| crystal | space group | case | measured | theory | remark | result |
|---|---|---|---|---|---|---|
| rhombohedral BaTiO3 | R3m | - | static permittivity = 500 (trigonal, 173 to 203 K, approximate, below 1e8 Hz) | GGA-PBE | - | total (electronic + ionic) dielectric constant 32.7 |
| NiIrRu2Si8 | P2/m | +0.5% biaxial strain in the (001) plane | - | r²SCAN | - | near-Fermi-level density of states (DOS, window half-width ≈ 0.4 eV) 0.394 states/eV per atom; energy difference ΔE with respect to the unstrained lattice 0.265 meV/atom; direction-averaged in-plane stress σip (positive for tension) 0.758 GPa |
| BiBr3 | P6322 | -1.5% biaxial strain in the (0001) plane | - | GLLB-SC | doubtful: the result may have an error that comes from the set-up or the analysis | electron effective mass m* 0.64 mₑ |
| ordered In0.5Ga0.5N | P-4m2 | - | - | GFN1-xTB (tight binding) | - | minimum optical phonon frequency ω_min at the Γ point (imaginary modes negative) 103.0 cm⁻¹ |
| Al2RuFeO6 | R3 | +0.75% biaxial strain in the (0001) plane | - | GGA-PBEsol | doubtful | length of lattice vector a 4.969 angstrom; c-axis lattice parameter 13.24 angstrom; crystal density 5.400 g/cc; average nearest-neighbor distance ⟨dNN⟩ 1.900 angstrom; min. O–1NN distance 1.862 angstrom; distance from oxygen to the furthest atom in its first coordination sphere 2.099 angstrom |
| calcite LuBO3 | R-3c | +1% biaxial strain in the (0001) plane | - | PBE+D3(BJ) | - | mh* (harmonic average over directions) 1.339 mₑ; energy difference ΔE with respect to the unstrained lattice 1.993 meV/atom; direction-averaged in-plane stress σip (positive for tension) 2.770 GPa |
| Cd2PbS3 | Imm2 | - | - | SevenNet-l3i5 (machine-learned potential) | - | minimum optical phonon frequency ω_min at the Γ point (imaginary modes negative) 26.04 cm⁻¹ |
| Nb2SrC2 | P2/m | -2% biaxial strain in the (010) plane | - | SevenNet-l3i5 (machine-learned potential) | - | energy difference ΔE with respect to the unstrained lattice 11.22 meV/atom; direction-averaged in-plane stress σip (positive for tension) -5.148 GPa |
| AuAlO2 | P4/mmm | - | - | r2SCAN+D3(BJ) | - | average electron speed at the Fermi level 1.885 10⁵ m/s |
| Ta2VNb3C6 | C2/m | +2.25% biaxial strain in the (100) plane | - | r²SCAN | - | length of lattice vector a 13.58 angstrom; b 3.206 angstrom; c-axis lattice parameter 6.404 angstrom; crystal density 9.354 g/cc; average nearest-neighbor distance ⟨dNN⟩ 2.174 angstrom; min. V–1NN distance 2.172 angstrom |
| GaAl2N3 | Cm | Cm order with 44% unlike pairs | - | GGA-PBE | - | average volume per atom 11.0 Å³ per atom |
| MnCoSi | Pnma | - | - | GGA-PBE | - | magnetic moment 1.11 μB/atom |
| ordered W0.75Mo0.25S2 | P-6m2 | - | - | GFN1-xTB (tight binding) | - | average volume per atom 17.1 Å³ per atom |
| Pt2Si | P-62m | +3% uniaxial strain along [1-100] | - | GGA-PBEsol | - | mean ε_trans -1.270 % |
| Ni7Be6Ge2 | Fd-3m | - | - | GGA-PBE | - | average volume per atom 10.1 Å³ per atom |
| ordered Ga0.5Al0.5As0.5Sb0.5 | P3m1 | at 4 GPa | - | RPBE | doubtful: so small a gap may close between the k-points | calculated band gap 0.06 eV |
| Li6PBi | P-6m2 | +1.5% biaxial strain in the (0001) plane | - | PET-OMAD-S (machine-learned potential) | without LO-TO splitting | highest phonon wavenumber at q = 0 (without LO–TO splitting) 475 cm⁻¹ |
| cubic BaF2 | Fm-3m | - | shear modulus = 25.1 GPa (fluorite), Young's modulus = 65.6 GPa (295 K, Hill average of single-crystal elastic constants), C11 = 89.1 GPa (single crystal, 300 K, adiabatic), C12 = 40 GPa (300 K), C44 = 25.3 GPa (293 K) | GGA-PBE | - | G_Hill 23.77 GPa; Hill-averaged Young's modulus 62.16 GPa; stiffness matrix element C11 86.60 GPa; stiffness matrix element C12 37.38 GPa; stiffness matrix element C44 23.23 GPa |
| InScO3 | R32 | - | - | SevenNet-l3i5 (machine-learned potential) | without LO-TO splitting | highest phonon wavenumber at q = 0 (without LO–TO splitting) 588 cm⁻¹ |
| Mn3Y2Li2O10 | I4/mmm | - | - | PBE+U | - | average volume per atom 10.7 Å³ per atom |
| Bi2Te3 | R-3m | -1% biaxial strain in the (0001) plane | unstrained Bi2Te3 (R-3m): volume = 33.95 Å³/atom (diffraction) | PBE+D3(BJ) | - | average volume per atom 33.3 Å³ per atom |
| InB3P4 | P-43m | - | - | PET-MAD-S 1.6 (machine-learned potential) | without LO-TO splitting | highest phonon wavenumber at q = 0 (without LO–TO splitting) 668 cm⁻¹ |
| R8 Si | R-3 | - | bulk modulus = 108 GPa (Si-XII (r8), pressure derivative fixed at 5, compression) | r²SCAN | - | bulk elastic modulus 87 GPa |
| Pd4PtCo4Fe3 | Pmm2 | - | - | WC | - | magnetic moment 1.44 μB/atom |